Within SevenNet-l3i5 (machine-learned potential), beta′-ZnAg is found to have an enthalpy of formation of -0.1 eV atom⁻¹. Measurements on it find a formation enthalpy of -13 kJ/mol.
Within DFT-LDA, Al4PAs3 (Amm2) is found to have an enthalpy of formation of -0.5 eV atom⁻¹.
Within GGA-PBE, Hf4Ti4Si5 (Cmmm) is found to have an enthalpy of formation of -0.3 eV atom⁻¹.
Within GGA-PBE, Ta2MoSi6 (C222) is found to have an enthalpy of formation of -0.5 eV atom⁻¹.
Within WC, Hf3Ti4N7 (C2/m) is found to have an enthalpy of formation of -2.2 eV atom⁻¹.
GaLuO3 (P63/mmc) was studied in MACE-MPA-0 (machine-learned potential), where its enthalpy of formation equals -2.5 eV atom⁻¹.
Within DFT-LDA, PbSnPAs (R3m) is found to have an enthalpy of formation of 0.2 eV atom⁻¹.
Within PBE+U, LiMnGe2O6 (C222) is found to have an enthalpy of formation of -2.1 eV atom⁻¹.